Simulation summary

According to r²SCAN, Mn₂Si (space group Pnma, no. 62) has an enthalpy of formation of -0.27 eV per atom. According to r²SCAN, tetragonal boropollucite CsSi₂BO₆ has a shear modulus μ of 56 GPa and an E of 140 GPa. According to r²SCAN, LiGe₂N₃ (space group Cmc2₁, no. 36) has a calculated E_g (direct) of 3.48 eV. In the lab, it shows a band gap of 3.9 eV (powder, diffuse reflectance). According to the study of a defect (r2SCAN+rVV10, against HSE06's band edges), interstitial O in Cu2In2Te3S (space group C2) has a defect formation energy for a midgap Fermi level, minimized over the allowed atomic chemical potentials of 1.67 eV and an interstitial formation energy at mid-gap (elemental reference) of -0.71 eV. According to r²SCAN, ordered VTe₀.₀₆₂₅Se₀.₉₃₇₅ (space group Fmm2, no. 42) has a calculated electronic band gap of 1.08 eV. At the vdW-DF3-opt2 level, yttrium sesquibromide (space group C2/m, no. 12) shows a magnetic moment per atom of 0.00 Bohr magnetons per atom. According to r²SCAN, WHg₇As₁₆ (space group P1, no. 1) has a volume of 26.9 Å³ per atom. At the r²SCAN level, Mg₂Mn₂Ta₂O₉ (space group P3̄c1, no. 165) shows a bulk modulus B_0 of 159 GPa. According to r²SCAN, Sc₅O₇(102̄) (space group C2/m, no. 12) has a WF of 2.68 eV. According to HSE06+D3, CuIn₃P₂Te₂ (space group P4̄m2, no. 115) has an enthalpy of formation of -0.30 eV per atom. According to r²SCAN, the (0001) surface of ScPtCd (space group P-62m) has a specific surface energy of 1.15 J m⁻². At the HSE level, LuGa₇(BF₄)₈ (space group I4̄2m, no. 121) shows a calculated E_g (direct) of 1.55 eV and a calculated band gap with SOC of 1.53 eV.